Formula	Symmetry	Functional	Formation energy [eV/atom]	experiment
B2 YMg	Pm-3m	revPBE+D3	-0.11	formation enthalpy = -25.3 kJ/mol (by calorimetry)